Calculated properties

fluorite-type Al2Cu (Fm-3m) by PBE → B_0 98 GPa [measured: Al2Cu (I4/mcm): bulk modulus 113.4 GPa (4.2 K, ultrasonic pulse-echo)]
Sb₂Te₃, sheet, +1% biaxial strain in its plane by revPBE+D3(BJ) → ionisation energy 4.90 eV